First-principles data

formula  space group  system  functional  remark  result  experiment
Ba<sub>2</sub>AuIn<sub>7</sub>  P-4m2, No. 115  -  r2SCAN meta-GGA  -  atomic volume 29.3 Å3/atom  -
Co<sub>3</sub>Ga  Pm-3m, No. 221  (001) biaxial strain, ε<sub>∥</sub> = +2%, ε<sub>⊥</sub> = 0  OFR2  -  calculated bandgap energy 0.00 eV  -
Ru5Sn2Si  I4/mmm  -  r2SCAN meta-GGA  doubtful: it relaxed to a cell whose proportions differ from the given one's by over 8%  magnetic moment 0.42 μB/atom  -
MoAl<sub>2</sub>  I4/mmm, No. 139  -  PET-OMat-S (machine-learned potential)  -  heat of formation -0.12 eV per atom  -
Rb<sub>2</sub>O<sub>8</sub>IBr  I-4m2, No. 119  P = 5 GPa  HSE06 hybrid DFT  -  calculated smallest valence-to-conduction band gap at the same k-point 4.713 eV  -
Ti2WP2  P4/mbm  -  rev-vdW-DF2  -  DOS near E<sub>F</sub> (about ±0.2 eV) 0.552 states/eV per atom  -
SrTiN2O8  C2/c  -1.2% biaxial strain in the (100) plane  r2SCAN meta-GGA  -  calculated bandgap energy 2.53 eV  -
Sr<sub>2</sub>BiI  R-3m, No. 166  -  GW (G₀W₀@HSE06)  -  calculated bandgap energy 2.00 eV  -
GeAsSe  Pnna  +1.5% biaxial strain in the (001) plane  r2SCAN+D3(BJ)  -  atomic volume 26.0 Å3/atom  unstrained GeAsSe (Pnna): volume = 24.94 Å³/atom (diffraction)
RbAgF<sub>3</sub>  I4/mcm, No. 140  -  DFT-LDA  doubtful: it includes the strain energy of another functional's geometry  heat of formation -2.06 eV per atom  -
kotulskite (PdTe)  P63/mmc  -  optB88-vdW  -  atomic volume 22.9 Å3/atom  volume = 21.17 Å³/atom (diffraction)
C<sub>4</sub>H<sub>8</sub>N<sub>3</sub>O<sub>4</sub>As  P1, No. 1  P = 1 GPa  r2SCAN+D3(BJ)  -  unit-cell parameter a 4.550 angstrom; c 6.603 angstrom; D<sub>calc</sub> 2.171 g/cc; average nearest-neighbour interatomic distance 1.172 angstrom; distance from arsenic to the closest atom in its first coordination shell 1.493 angstrom; first-shell As bond distance (max.) 1.729 angstrom  -
BaSi2  P4332  at 1.5 GPa  vdW-DF3-opt2  -  calculated bandgap energy 0.00 eV  BaSi2 (Pnma) at ambient pressure: band gap = 1.24 eV (diffuse reflectance)
LiIO<sub>3</sub>  P6<sub>3</sub>, No. 173  uniaxial ε_[0001] = +2%, ε<sub>⊥</sub> = 0  DFT-LDA  -  electron effective mass m* 0.60 m_e  -
SbNiF6  R-3  at 6 GPa  DFT (PBEsol)  -  magnetic moment 0.16 μB/atom  -
In<sub>4</sub>Al<sub>2</sub>Sb<sub>3</sub>As<sub>3</sub>  P-4m2, No. 115  keeping the In<sub>4</sub>Ga<sub>2</sub>Sb<sub>3</sub>As<sub>3</sub> lattice  r2SCAN meta-GGA  -  second-order elastic constant C<sub>33</sub> 80.10 GPa; second-order elastic constant C<sub>44</sub> 36.30 GPa; ν (Hill average) 0.277; speed of sound (longitudinal, polycrystalline) 4.244 km/s; polycrystalline shear wave velocity 2.358 km/s; Debye characteristic temperature from elastic data 252.3 K  -